Simulation summary

EAM (force field) predicts that triclinic intermetallic Co9AgCu2 (space group P-1) ((001) plane strained biaxially by -0.5%) has a mean atomic volume of 11.8 Å^3/atom.

PBEsol gives rhombohedral strontium aluminum arsenide (SrAl2As2) (space group R-3m) a mean atomic volume of 24.5 Å^3/atom.

MACE-MPA-0 (machine-learned potential) gives tetragonal intermetallic Mn3Fe4 (space group I4/mmm) a mean atomic volume of 11.2 Å^3/atom.

r2SCAN gives Ta2W9Mo (space group P-3m1) (+0.8% biaxial strain in the (11-20) plane) a mean atomic volume of 16.4 Å^3/atom.

r2SCAN predicts that cubic cobalt copper arsenide (CoCuAs) (space group F-43m) has a mean atomic volume of 13.8 Å^3/atom.

PBEsol predicts that Tl3VO4 (space group Imm2) has a mean atomic volume of 19.1 Å^3/atom.

r2SCAN gives cubic intermetallic ZrFeRhTl (space group F-43m) a mean atomic volume of 16.4 Å^3/atom.

r2SCAN gives orthorhombic intermetallic LaFe (space group Cmcm) a mean atomic volume of 24.8 Å^3/atom.

PET-OMat-S (machine-learned potential) gives Ca2MgCo2 (space group Immm) a mean atomic volume of 20.8 Å^3/atom.

MS1 gives YScTl2Te4 (space group P2/m) a mean atomic volume of 33.5 Å^3/atom.

BEEF-vdW predicts that CsMnOSe (space group P4/nmm) (remark: not the ground state) has a mean atomic volume of 26.7 Å^3/atom.

SevenNet-0+D3(BJ) (machine-learned potential) gives CClN (space group R3m) a mean atomic volume of 20.6 Å^3/atom. Experiment gives CClN (Pmmn) a volume of 21.63 Å³/atom (diffraction).